At the DFT (PBE) level, B20 NiSi [P213] shows a heat of formation of -0.40 eV atom⁻¹. As measured, NiSi (Pnma) has a formation enthalpy of -20.6 kcal/mol (298 K). At the DFT (PBEsol) level, Sb(Si) in ordered Sn0.125Si0.375Ge0.5 [P-43m] (1-in-12 replacement) shows a unit cell dimension a of 5.730 angstrom, an average bond length at the dopant site (4 nearest neighbors) of 2.663 angstrom and an atomic volume change ΔΩ/Ω0 of 2.210 %. According to rSCAN, K3O2S [P3] has a hole effective mass mh* harmonically averaged over directions of 3.174 m₀. According to HSE06@PBE, a 2D slab of orthorhombic GeSe (4 monolayers) has an EA of 3.49 eV. Experimentally, GeSe (Pnma) has an electron affinity of 4.27 eV (ionisation energy less the band gap). According to DFT (PBE), AlIn2Sb3 [I-4m2] has a unit cell dimension a of 4.604 angstrom and a c lattice constant of 19.43 angstrom. According to DFT (PBE), the (010) face of NiPdTe4 [C2/m] (t_film = 6.0 Å) has a work function of 4.70 eV. At the PBE0+D3(BJ)-ATM level, the (11-20) face of CdInO4Sc [R3m] (t_film = 6.8 Å) shows a calculated band gap of 3.88 eV. At the DFT (PBE) level, Ge2Si6TaTi2V [C2] (remark: doubtful: it includes the strain energy of another functional's geometry) shows a heat of formation of -0.43 eV atom⁻¹. According to MACE-MPA-0 (machine-learned potential), CHfMoN [P3m1] has a bulk modulus B0 of 259 GPa. At the DFT (PBE) level, Mn substituting for Zr (site 1 of 2) in HfZr2TiSi4 [Pm] (1 in 8) shows a substitutional energy of 2.26 eV. At the PW91 level, the (11-20) face of ordered Cs0.5Rb0.5H [R-3m] (t_film = 11.0 Å) shows a calculated Eg^dir of 2.186 eV. At the DFT (r2SCAN) level, a 2D slab of H2O6P2Zr [P-3m1] (2 monolayers) shows a calculated band gap of 4.89 eV. According to PET-OMAD-S (machine-learned potential), the (11-20) face of CGe5Si2 [P3m1] (t_film = 9.4 Å) (remark: doubtful: the cells may differ in a second way, such as a distortion that only some of them made, so their differences needn't come from the stated change) has a surface energy of 0.49 J/m2. At the optB88-vdW level, the (001) face of m-HfO2 (t_film = 7.8 Å) shows an IP of 7.46 eV. According to r²SCAN+D3(BJ), a sheet of orthorhombic Sb2Se3 [Pnma] (1 layer) has a heat of formation of -0.18 eV atom⁻¹. According to DFT (PBEsol), Ba2HfZrO6 [P4/mmm] has a static relative permittivity of 45.9. According to HSE06@PBE, the (001) face of BCsSe3 [P21/c] (t_film = 6.1 Å) has an EA of 2.57 eV. According to DFT (PBE), N2NbV [P3m1] (remark: doubtful: it includes the strain energy of another functional's geometry) has a heat of formation of -0.98 eV atom⁻¹. At the DFT (PBEsol) level, the (110) face of CsCl-type HfRu (t_film = 6.8 Å) shows a surface energy of 2.60 J/m2. According to RPBE, the (001) face of FeB-type SiTi [Pnma] (t_film = 9.9 Å) (remark: doubtful: it includes the strain energy of another functional's geometry) has a surface energy of 2.19 J/m2. According to r²SCAN+SOC, a (10-10) film of TiReSi (about 8 Å thick (on the ordered crystal's own axes), with W for the outermost Re) has a calculated band gap of 0.00 eV. At the DFT-LDA level, CNTi2 [R-3m] shows a unit cell dimension a of 2.983 angstrom and a c lattice constant of 14.64 angstrom. According to PET-OMAD-S (machine-learned potential), Al2As3Ga2InP2 [Pm] has a heat of formation of -0.36 eV atom⁻¹. According to PET-OMat-S+D3(BJ) (machine-learned potential), neutral V(Se) (site 1 of 3) in MoSe3TeW [P3m1] (24-site supercell, all Δμ = 0 relative to the elemental phases) has a formation enthalpy of 3.61 eV. According to DFT-LDA, GeSi5N8 [I-4] has a calculated largest gap near EF of 3.543 eV and a calculated energy gap between occupied and unoccupied states of 3.543 eV. At the DFT-LDA level, the (11-20) face of ordered Ga0.5Al0.5N [R3m] (t_film = 9.4 Å) shows a calculated Eg^dir of 2.148 eV. According to DFT (PBEsol), the (110) face of rock-salt CeS (t_film = 5.9 Å) has a surface energy of 1.39 J/m2. At the DFT (PBE) level, GeO6Ti2 [C2] (remark: doubtful) shows a hole effective mass mh* harmonically averaged over directions of 2.769 m₀. According to DFT (PBEsol), the (010) face of ordered Zr0.5Ti0.5C [Pmmn] (t_film = 4.5 Å) has an average nearest-neighbour interatomic distance of 2.126 angstrom, a slab thickness between the outermost nuclei of 2.276 angstrom and a shortest interatomic contact of 2.047 angstrom. According to DFT (PBEsol), the (001) face of Ag2BaSe4Ti [I222] (t_film = 12.6 Å) has a surface energy of 0.27 J/m2. According to DFT (PBE), a neutral Mo vacancy in W2MoN3 [P-6m2] (24-atom cell, from the pure elements) (remark: doubtful: it includes the strain energy of another functional's geometry) has a formation enthalpy of -1.44 eV. According to PBE0@PBE, the (100) face of tetragonal GeO2 (t_film = 8.9 Å) has a calculated band gap of 4.80 eV. Experiment gives bulk GeO2 (rutile, P42/mnm) a band gap of 4.68 eV (10 K, optical absorption).